Calculated properties

HSE06@PBE predicts that an atomically thin sheet of Ge$_{2}$S$_{5}$Sb$_{2}$ (P$\bar{3}$m1, no. 164) (1L nanosheet) has a computed band gap of 1.0 eV.

revPBE gives an atomically thin sheet of BN (P$\bar{6}$m2, no. 187) (number of layers: 4) a computed band gap of 4.4 eV. Experimentally, BN (P-6m2) has an optical gap of 5.83 eV (film, 1 layer, UV-vis absorption).